Computed values

- C2LiO6Sc (space group R-3, rhombohedral): r2SCAN meta-GGA shear modulus 41 GPa, Young's modulus 103 GPa
- NiBe (space group Pm-3m): DFT (PBE) shear modulus 51.5 GPa, Young's modulus 141 GPa; vs observed: Young's modulus 186 GPa (B2)
- Pd3Te3Y2 (space group Cc, monoclinic): r²SCAN+rVV10 shear modulus 31 GPa, Young's modulus 81 GPa
- C6CoCs2N6Na (space group Fm-3m, cubic): r²SCAN+rVV10 shear modulus 8 GPa, Young's modulus 21 GPa
- HfSiSe (space group P4/nmm): r2SCAN meta-GGA shear modulus 44 GPa, Young's modulus 103 GPa
- EuOPbSr2 (space group P4/mmm, tetragonal): r²SCAN+rVV10 shear modulus 40.7 GPa, Young's modulus 96 GPa
- AlLiS2 (space group R-3m, rhombohedral): r2SCAN meta-GGA shear modulus 49.1 GPa, Young's modulus 118 GPa
- RbBiMgMnO6 (space group P312): r²SCAN+rVV10 shear modulus 28 GPa, Young's modulus 73 GPa
- V4IrPtB4 (space group Pmmm), no spin: r2SCAN meta-GGA shear modulus 108 GPa, Young's modulus 286 GPa
- Ti3B4C (space group R-3m): DFT (PBE) shear modulus 236 GPa, Young's modulus 539 GPa
- Al3Ni2Sc (space group P4/mmm, tetragonal): r2SCAN meta-GGA shear modulus 76 GPa, Young's modulus 188 GPa
- Be9Lu2Ni8 (space group R-3m, rhombohedral): r2SCAN meta-GGA shear modulus 70.1 GPa, Young's modulus 182 GPa
- ScV2Al4 (space group I4/mmm): r2SCAN meta-GGA shear modulus 92 GPa, Young's modulus 222 GPa
- B4Os5Ru2 (space group R-3m, rhombohedral): r2SCAN meta-GGA shear modulus 224 GPa, Young's modulus 559 GPa
- CsGdGeS4 (space group P2_1, monoclinic): r²SCAN+rVV10 shear modulus 15 GPa, Young's modulus 38 GPa
- C5HfTa4 (space group I4/m, tetragonal): r2SCAN meta-GGA shear modulus 226 GPa, Young's modulus 550 GPa; vs observed: Ta0.8Hf0.2C (alloy, Fm-3m): Young's modulus 484 GPa (nanoindentation)
- AsNiV (space group Pnma, orthorhombic): DFT (PBE) shear modulus 64 GPa, Young's modulus 171 GPa
- CEuRh3 (space group Pm-3m, cubic): r2SCAN meta-GGA shear modulus 67 GPa, Young's modulus 180 GPa
- BMoOs (space group Pnma, orthorhombic): DFT (PBE) shear modulus 89 GPa, Young's modulus 244 GPa
- AsIr2KSb (space group P4/nmm, tetragonal): r2SCAN meta-GGA shear modulus 30 GPa, Young's modulus 76 GPa
- Cs2NiO2 (space group I4/mmm, tetragonal): r²SCAN+rVV10 shear modulus 11 GPa, Young's modulus 29 GPa
- FeV3 (space group Pm-3n, cubic): r2SCAN meta-GGA shear modulus 89 GPa, Young's modulus 230 GPa
- AgAu3Sn (space group P2_1/m, monoclinic), no spin: r2SCAN meta-GGA shear modulus 16 GPa, Young's modulus 44 GPa
- ErGeTi (space group P4/nmm, tetragonal): DFT (PBE) shear modulus 51 GPa, Young's modulus 128 GPa